Q: What does DFT-r2SCAN give for barium aluminum borate difluoride in P6̄2c, No. 190?
A: The net magnetization is 0.00 μ_B/atom.

Q: What does r²SCAN+U give for Ca2MnTaO6 in P21/m?
A: The net magnetization is 0.00 μ_B/atom.

Task: estimate the DFT-r2SCAN result for Ba₂PaBi₃ in Fddd, No. 70 (remark: the magnetic order is undecided).
Answer: net magnetization 0.00 μ_B/atom

Q: What does r²SCAN+U give for MgTi2O4 in I41/a?
A: The net magnetization is 0.00 μ_B/atom.

Task: estimate the DFT-r2SCAN result for AgGe in I4/mmm, No. 139.
Answer: net magnetization 0.00 μ_B/atom

Q: What does r²SCAN+rVV10 give for Li₄BaAs₂ in R3̄m, No. 166?
A: The net magnetization is 0.00 μ_B/atom.

Q: What does DFT-r2SCAN give for VWO₄ in Pbcn, No. 60 (remark: the magnetic order is undecided)?
A: The net magnetization is 0.00 μ_B/atom.

Q: What does DFT-r2SCAN give for LiBi₄Nb₃O₁₄ in C2/c, No. 15?
A: The net magnetization is 0.00 μ_B/atom.

Task: estimate the r²SCAN+rVV10 result for Pt₅SiSb in P4/mmm, No. 123.
Answer: net magnetization 0.00 μ_B/atom

Q: What does DFT-r2SCAN give for ThZr2Co9 in R-3m?
A: The net magnetization is 0.86 μ_B/atom.

Q: What does DFT-r2SCAN give for Ta₆Co₁₆Si₇ in Fm3̄m, No. 225 (remark: the magnetic order is undecided)?
A: The net magnetization is 0.00 μ_B/atom.

Task: estimate the DFT-r2SCAN result for NaMgF3 in Cmcm.
Answer: net magnetization 0.00 μ_B/atom

Task: estimate the DFT-r2SCAN result for monocalcium dialuminate in C2/c, No. 15.
Answer: net magnetization 0.00 μ_B/atom

Task: estimate the DFT-r2SCAN result for NaGeN in P6₃mc, No. 186.
Answer: net magnetization 0.00 μ_B/atom

Task: estimate the DFT-r2SCAN result for Li6O(AsO4)Br in F-43m.
Answer: net magnetization 0.00 μ_B/atom

Task: estimate the DFT-r2SCAN result for Tl₂MoCl₆ in I4/mmm, No. 139.
Answer: net magnetization 0.00 μ_B/atom

Q: What does DFT-HSE06 give for Cr₃BO₆ in Pnma, No. 62 (remark: the magnetic order is undecided)?
A: The net magnetization is 0.00 μ_B/atom.

Q: What does DFT-r2SCAN give for NbMn₂NiAs₂ in Pmc2₁, No. 26?
A: The net magnetization is 0.00 μ_B/atom.

Task: estimate the DFT-r2SCAN result for D019 Co₃Pt.
Answer: net magnetization 1.51 μ_B/atom

Q: What does DFT-r2SCAN give for VCoIr in P6₃/mmc, No. 194?
A: The net magnetization is 0.00 μ_B/atom.

When Mn3Co20B6 (alloy, Fm-3m) is measured, the saturation moment per atom is 0.6931 μB (6 K, SQUID magnetometry).
Q: What does DFT-r2SCAN give for Mn₃Co₂₀B₆ in Fm3̄m, No. 225?
A: The net magnetization is 1.30 μ_B/atom.

Task: estimate the DFT-r2SCAN result for NaAlPH in P6₃mc, No. 186.
Answer: net magnetization 0.00 μ_B/atom

Task: estimate the DFT-r2SCAN result for Fe₃GaSn₂ in P6/mmm, No. 191.
Answer: net magnetization 0.00 μ_B/atom

Task: estimate the DFT-r2SCAN result for K₂GeTeO₆ in R3, No. 146.
Answer: net magnetization 0.00 μ_B/atom